Compound & Symmetry & Case & Method & Remark & Result & expt. \\
\hline
TiNiLa$_{2}$O$_{6}$ & P4/mmm & under 6 GPa & GGA-PBEsol & - & lattice constant a 3.844 Å; lattice constant c 7.575 Å; density 7.127 g/cm³; mean distance to the nearest neighbour 2.045 Å; mean distance from the Ti site to its 6 nearest neighbours 1.912 Å & - \\
Cu$_{4}$AuPd$_{3}$ & Pmm2 & under uniaxial strain of -3% in the [001] direction & GGA-PBEsol & - & lattice constant a 3.891 Å; lattice constant b 5.318 Å; lattice constant c 5.115 Å; density 12.09 g/cm³; mean distance to the nearest neighbour 2.523 Å; shortest distance from Cu to its first shell of neighbours 2.502 Å & - \\
ordered Hg$_{0.5}$Zn$_{0.5}$Te & R3m & - & GGA-PBEsol & - & lattice constant a 4.448 Å; lattice constant c 43.74 Å; density 6.928 g/cm³; mean distance to the nearest neighbour 2.696 Å; shortest distance from Hg to its first shell of neighbours 2.782 Å; longest distance from Hg to its first shell of neighbours 2.801 Å & - \\
ordered MoSe$_{1.5}$Te$_{0.5}$ & P3m1 & ε$_{biax}$ = +1.2% in the (0001) plane & PBE+D3(BJ) & - & lattice constant a 3.371 Å; lattice constant c 12.90 Å; density 7.278 g/cm³; mean distance to the nearest neighbour 2.570 Å; shortest distance from Te to its first shell of neighbours 2.708 Å; longest distance from Te to its first shell of neighbours 2.708 Å & - \\
InScO$_{3}$ & P6$_{3}$/mmc & - & GGA-PBEsol & - & lattice constant a 3.479 Å; lattice constant c 12.22 Å; density 5.388 g/cm³; mean distance to the nearest neighbour 2.103 Å; shortest distance from O to its first shell of neighbours 2.009 Å; longest distance from O to its first shell of neighbours 2.204 Å & - \\
Zn2SSe & R3m & - & GGA-PBE & - & lattice constant a 3.952 Å; lattice constant c 19.38 Å; density 4.593 g/cm³; mean distance to the nearest neighbour 2.389 Å & - \\
ordered Ba$_{0.8}$Sr$_{0.2}$O & I4/mmm & - & GGA-PBE & - & lattice constant a 3.922 Å; lattice constant c 27.73 Å; density 5.584 g/cm³; mean distance to the nearest neighbour 2.684 Å & - \\
Al$_{2}$NP & P3m1 & ε$_{biax}$ = +1% in the (0001) plane & GGA-PBEsol & - & lattice constant a 3.494 Å; lattice constant c 5.736 Å; density 2.709 g/cm³; mean distance to the nearest neighbour 2.031 Å; shortest distance from P to its first shell of neighbours 2.255 Å; longest distance from P to its first shell of neighbours 2.362 Å & - \\
famatinite (Cu$_{3}$SbS$_{4}$) & - & - & GGA-PBEsol & - & lattice constant a 5.343 Å; lattice constant c 10.65 Å; density 4.814 g/cm³; mean distance to the nearest neighbour 2.289 Å & a = 5.382, c = 10.759 Å (powder X-ray diffraction), density = 4.57 g/cm³ (famatinite) \\
Nb$_{2}$HfPb$_{3}$O$_{9}$ & Cmmm & ε$_{biax}$ = +1% in the (001) plane & r²SCAN & - & lattice constant a 5.837 Å; lattice constant b 17.45 Å; lattice constant c 4.052 Å; density 9.089 g/cm³; mean distance to the nearest neighbour 2.204 Å; shortest distance from Nb to its first shell of neighbours 2.022 Å & - \\
Sc2H3P3O9 & P63/m & - & GGA-PBE & - & lattice constant a 8.544 Å; lattice constant c 7.801 Å; density 2.221 g/cm³; mean distance to the nearest neighbour 1.551 Å; shortest distance from Sc to its first shell of neighbours 2.026 Å; longest distance from Sc to its first shell of neighbours 2.220 Å & a = 8.306, c = 7.697 Å (293 K, diffraction) \\
Cu$_{5}$Pt & P$\bar{3}$m1 & - & GGA-PBEsol & - & lattice constant a 2.607 Å; lattice constant c 12.45 Å; density 11.63 g/cm³; mean distance to the nearest neighbour 2.522 Å & - \\
Cu$_{3}$Fe & P4/mmm & - & GGA-PBE & - & lattice constant a 2.541 Å; lattice constant c 7.376 Å; density 8.596 g/cm³; mean distance to the nearest neighbour 2.541 Å & - \\
ordered Sn$_{0.5}$Ge$_{0.5}$ & C2/m & ε$_{biax}$ = +2.25% in the (001) plane & GGA-PBEsol & - & lattice constant a 6.317 Å; lattice constant b 5.669 Å; lattice constant c 5.920 Å; density 6.844 g/cm³; mean distance to the nearest neighbour 2.768 Å; shortest distance from Sn to its first shell of neighbours 2.898 Å & - \\
RuFe & Cm & +1% biaxial strain in the (001) plane & GGA-PBEsol & doubtful & lattice constant a 8.534 Å; lattice constant b 2.599 Å; lattice constant c 7.089 Å; density 10.97 g/cm³; mean distance to the nearest neighbour 2.497 Å; shortest distance from Fe to its first shell of neighbours 2.479 Å & - \\
ZrSnSe4 & - & sheet & GGA-PBE & - & lattice constant a 3.793 Å; lattice constant b 6.776 Å; mean distance to the nearest neighbour 2.714 Å; height between the outermost atoms 3.201 Å; shortest distance from Sn to its first shell of neighbours 2.725 Å; longest distance from Sn to its first shell of neighbours 2.815 Å & - \\